Calculations on HoCoO3 [Pnma] with rVV10 yield a unit-cell parameter a of 5.535 angstrom, a unit-cell edge length b of 7.418 angstrom and a unit cell dimension c of 5.160 angstrom. Experiment gives it a = 5.416, b = 7.375, c = 5.144 Å (diffraction, on the paper's own axes).

Calculations on monoclinic In₂Li₂SiSe₆ [Cc] with r2SCAN+D3 yield a calculated bandgap energy of 1.99 eV. Measurements on it find a band gap of 2.54 eV (powder).